Calculated properties

formula & symmetry & system & method & remark & result & measured \\
\hline
orthorhombic Y$_3$Pd$_2$Si$_3$ (yttrium palladium silicide) & Cmcm, #63 & axes a < b < c & DFT (r2SCAN) & - & cell length a 4.255 Å; length of lattice vector b 10.408 Å; lattice parameter c 14.184 Å & - \\
TiO$_2$:Sn (rutile, 7 Sn_Ti in 8 f.u.) & - & one quasi-random cell, stress-free, space group Immm, the ideal rutile cell's axes a ≤ b & DFT (LDA) & not checked against measurements & a-axis length 4.704 Å; length of lattice vector b 4.704 Å; lattice parameter c 3.161 Å; cell volume divided by the number of formula units 34.97 Å3; max. cell-angle deviation from 90° 0.1 deg & - \\
rock salt Al0.67Sc0.33N with Ga on 33.3% of the cation sites & - & stress-free, one quasi-random Sc16Al16Ga16N48 cell & DFT (PBEsol) & - & cell length a 4.264 Å & - \\
zinc blende AlN co-doped with 16.7% Zn and 8.33% Ta on the cation sites & - & stress-free, one quasi-random Al36Zn8Ta4N48 cell & DFT (LDA) & not checked against measurements & cell length a 4.412 Å & - \\
IrSn2 & Fm-3m & - & RPBE & - & cell length a 6.478 Å & a = 6.34 Å (fluorite, 298 K) \\
wurtzite GaN with Sc on 50% of the cation sites & - & stress-free, one quasi-random Ga24Sc24N48 cell & DFT (PBEsol) & - & cell length a 3.380 Å; lattice constant c 5.091 Å & - \\
orthorhombic Ti-Pd compound Ti$_2$Pd$_3$ & Cmcm, #63 & axes c < b < a & DFT (r2SCAN) & - & cell length a 14.296 Å; length of lattice vector b 4.690 Å; lattice parameter c 4.597 Å & a = 14.33, b = 4.64, c = 4.61 Å (diffraction, on the paper's own axes) \\
zinc blende GaN co-doped with 2.08% Li and 4.17% Zr on the cation sites & - & stress-free, one quasi-random Ga45Zr2LiN48 cell & DFT (r2SCAN) & not checked against measurements & cell length a 4.522 Å & - \\
w-GaN:Y with Y at 16.7% of cation sites & - & (0001) film at +2% biaxial strain, one quasi-random Ga40Y8N48 cell & r2SCAN+rVV10 & not checked against measurements & cell length a 3.350 Å; lattice constant c 5.163 Å & - \\
hexagonal wurtzite AlN with compensating cation and N vacancies at sublattice site fractions of 4.17% and 4.17% respectively & - & stress-free, Al46N46 cell & DFT (PBEsol) & - & cell length a 3.134 Å; lattice constant c 4.990 Å & - \\
LaScO$_3$ perovskite & - & (001) film at +3% biaxial strain, space group P21/m, pseudocubic axes a ≤ b & DFT (LDA) & not checked against measurements & a-axis length 4.113 Å; length of lattice vector b 4.113 Å; lattice parameter c 3.911 Å; cell volume divided by the number of formula units 66.12 Å3; mean interoctahedral B–X–B bond angle 147.8 deg; max. cell-angle deviation from 90° 1.4 deg & - \\
body-centered cubic elemental rubidium & - & - & DFT (PBEsol) & - & cell length a 5.569 Å & a = 5.605 Å (bcc) \\